Calculated properties

Sr4Sn5W2O12 (R-3), no spin | r2SCAN | atomic volume 18 Å³ per atom
Tc5RuSb (P21/m) | r2SCAN | atomic volume 16 Å³ per atom
Sn3O5Te (Pca21) | r2SCAN+rVV10 | atomic volume 16 Å³ per atom
AlMn₂Ta (Fm3̄m) | PBEsol | atomic volume 13 Å³ per atom
Cu₂GeNiP₄ (P2₁) | r2SCAN+rVV10 | atomic volume 16 Å³ per atom
CoErGe (Pnma) | r2SCAN | atomic volume 17 Å³ per atom
BaCV (P4/nmm) | r2SCAN | atomic volume 26 Å³ per atom
AgF₇Sr₂ (P1̄) | r2SCAN | atomic volume 14 Å³ per atom
Cr4CH3 (Pm-3m) | OFR2 | atomic volume 7 Å³ per atom
Mn₂Nb₅O₄ (I4/mmm) | r2SCAN | atomic volume 12 Å³ per atom
C₃Nb₃Pd₄ (P2₁/m) | r2SCAN | atomic volume 13 Å³ per atom
GeMn₃P₄ (Cm) | r2SCAN | atomic volume 20 Å³ per atom
Mg₅P₂Si (C2/m) | r2SCAN+rVV10 | atomic volume 21 Å³ per atom
Ni3Fe6TeO15 (R32) | r2SCAN+U | atomic volume 10 Å³ per atom
NiAs-type SeTi (P6₃/mmc) | r2SCAN | atomic volume 18 Å³ per atom [measured: volume = 17.06 Å³/atom (diffraction)]
FeRuSc₂Te₆ (R3̄) | r2SCAN+rVV10 | atomic volume 26 Å³ per atom
BW₄Y (Cmcm) | r2SCAN | atomic volume 16 Å³ per atom
FeGeLaSi (Cmcm) | r2SCAN | atomic volume 19 Å³ per atom
AgCaCl₄Cu (Pnma) | r2SCAN | atomic volume 25 Å³ per atom
F₂O₄Ru₂V (C2/m) | r2SCAN+U | atomic volume 11 Å³ per atom
V11Mn8Al5 (Cmmm) | r2SCAN | atomic volume 14 Å³ per atom
AlFe₂Sb (P3m1) | r2SCAN+rVV10 | atomic volume 17 Å³ per atom
Cd2SbAs (Pca21) | HSE06+D3 | atomic volume 25 Å³ per atom
AsBa₂ (P2₁/c) | r2SCAN+rVV10 | atomic volume 43 Å³ per atom [measured: AsBa2 (I4/mmm): volume = 38.07 Å³/atom (diffraction)]